First-principles data

We ran DFT (PBEsol) on Fe2CoNi2 intermetallic (I4mm) and found that its a-axis length is 2.906 angstrom, its c lattice constant is 12.93 angstrom, its theoretical density is 8.761 g cm⁻³ and its average nearest-neighbor distance is 2.394 angstrom.
We ran DFT (PBEsol) on cesium indium chloride (CsInCl2) (Cmcm) and found that its volume per atom is 34.1 Å³ per atom.
We ran MACE-MPA-0 (machine-learned potential) on InGa3AlAs5 (C2) (C2 order with 50% unlike pairs) and found that its G_VRH is 27.56 GPa, its VRH-averaged elastic modulus E is 71.91 GPa, its highest zone-center phonon frequency of the computed cell is 331.1 cm-1, its E − E(Imm2 order, 40% unlike pairs) is 3.368 meV/atom, its ν (Hill average) is 0.304 and its Vickers hardness (empirical model) is 4.162 GPa.
When vanadium oxide (VO2) (I4/mmm) is calculated with r2SCAN meta-GGA, the volume per atom is 23.4 Å³ per atom. Experiment gives VO2 (P21/c) a volume of 9.84 Å³/atom (diffraction).
When ScCa2TaO6 (Pmm2) is calculated with HSE06 hybrid DFT, the calculated smallest valence-to-conduction band gap at the same k-point is 4.436 eV.
We ran DFT (PBE) on SnGeN2 (Ima2) (-3% biaxial strain parallel to (010)) and found that its a-axis length is 5.537 angstrom, its cell length b is 7.958 angstrom, its c lattice constant is 4.999 angstrom, its theoretical density is 6.614 g cm⁻³, its average nearest-neighbor distance is 1.951 angstrom and its shortest bond length from N to its first coordination sphere is 1.826 angstrom.
We ran PBE0 on VSeO4 (P2_1/c) (FM) and found that its magnetic moment is 0.17 μ_B/atom.
We ran r2SCAN meta-GGA on strontium phosphide (SrP2) (I4/mmm) and found that its density of states N(E) averaged over approximately E_F ± 0.2 eV is 0.556 states/eV per atom and its average band velocity magnitude at E_F is 6.310 10⁵ m/s.
When indium gallium phosphide (In3GaP4) (Amm2) ((001) biaxial strain, ε_∥ = +1.5%, ε_⊥ = 0) is calculated with PET-MAD-S 1.6 (machine-learned potential), the strain-induced change in total energy is 4.895 meV/atom and the average in-plane normal stress (+ tensile, − compressive) is 2.086 GPa.
When InGe (F-43m) is calculated with DFT (PBEsol), the density of states N(E) averaged over approximately E_F ± 0.2 eV is 0.663 states/eV per atom, the average band velocity magnitude at E_F is 6.994 10⁵ m/s, the second-order elastic constant C11 is 42.35 GPa, the second-order elastic constant C12 is 46.13 GPa and the second-order elastic constant C44 is -0.94 GPa.
We ran r2SCAN meta-GGA on barium strontium zirconium oxide (BaSrZr2O6) (Amm2) (input geometry with Cm symmetry) and found that its energy per atom referenced to the Amm2 structure is 0.00 meV/atom.
When orthorhombic MgSiO3 perovskite (uniaxially strained by +1.5% along [100]) is calculated with DFT-LDA, the volume per atom is 8.1 Å³ per atom. Measurements on unstrained MgSiO3 (Pnma) find a volume of 8.12 Å³/atom (diffraction).
When sodium bismuth oxide (NaBiO3) (R3c) (keeping the NaNbO3 lattice) is calculated with MACE-MPA-0 (machine-learned potential), the incompressibility is 150 GPa.
When In2AsBi (P-4m2) is calculated with r2SCAN meta-GGA, the volume per atom is 26.5 Å³ per atom.
When bismuth ruthenium iron oxide (Bi2RuFeO6) (R3) (-2.4% biaxial strain parallel to (0001)) is calculated with DFT (PBE) (remark: not the ground state), the calculated band gap E_g is 0.00 eV.
When SrPtSb (P-6m2) (+0.75% biaxial strain in the (0001) plane) is calculated with DFT (PBEsol), the a-axis length is 4.545 angstrom, the c lattice constant is 4.395 angstrom, the theoretical density is 8.543 g cm⁻³, the average nearest-neighbor distance is 2.890 angstrom, the shortest bond length from Pt to its first coordination sphere is 2.624 angstrom and the distance from Pt to its farthest first-shell neighbor is 2.624 angstrom. Experimentally, unstrained SrPtSb (ordered AlB2 type, P-6m2) has a = 4.504, c = 4.507 Å.